LaPd<sub>3</sub>Se<sub>4</sub> (Pm-3n, no. 223)
functional: r²SCAN
absorption of a small sphere in water (400 to 700 nm): 18 μm²/μm³
absorption of a small sphere in water (700 to 1350 nm): 5.1 μm²/μm³

MgMnRh<sub>2</sub> (P4/mmm, no. 123)
functional: r²SCAN
log moment slope with log volume: 0.55
hydrostatic bulk modulus: 148 GPa

ThCr2Si2-type LaCo<sub>2</sub>Si<sub>2</sub>
functional: r²SCAN
nearest neighbours (Co–Si): 2.28 Å
nearest neighbours (La–Si): 3.18 Å

α-Ce(SO<sub>4</sub>)<sub>2</sub>·4H<sub>2</sub>O
functional: r²SCAN+rVV10 shifted to the HSE06 gap
refractive index at long wavelengths: 1.79
electronic permittivity: 3.21
refractive index at 589 nm: 1.93
birefringence at long wavelengths: 0.171
birefringence at 589 nm: 0.269
onset of direct absorption at 1 per μm: 2.74 eV
experiment: Ce(SO4)2(H2O)4 (phase not stated): refractive index = 1.654 (single crystal, least principal value, orange form)

BaSrCu<sub>2</sub>As<sub>4</sub> (Amm2, no. 38)
functional: r²SCAN
unscreened plasma energy of free electrons: 5.07 eV
least unscreened plasma energy over polarisations: 1.19 eV
lowest plasmon: 12.96 eV
sunlight absorbed by an opaque piece: 47 %
daylight through a 10 nm film: 48 %
width of hyperbolic range: 1.08 eV

Ag<sub>2</sub>GeTeS<sub>2</sub> (Imm2, no. 44)
functional: r²SCAN+rVV10 shifted to the HSE06 gap
refractive index at long wavelengths: 2.90
electronic permittivity: 8.42
refractive index at 589 nm: 3.25
birefringence at long wavelengths: 0.256
birefringence at 589 nm: 0.572
onset of direct absorption at 1 per μm: 1.03 eV

SrBiO<sub>3</sub> (C2/c, no. 15)
functional: r²SCAN
volume: 15.6 Å³/atom
experiment: SrBiO3 (P21/c): volume = 15.38 Å³/atom (diffraction)

La<sub>3</sub>Pd<sub>7</sub>Ag<sub>2</sub> (R-3m, no. 166)
functional: r²SCAN
calculated band gap: 0.00 eV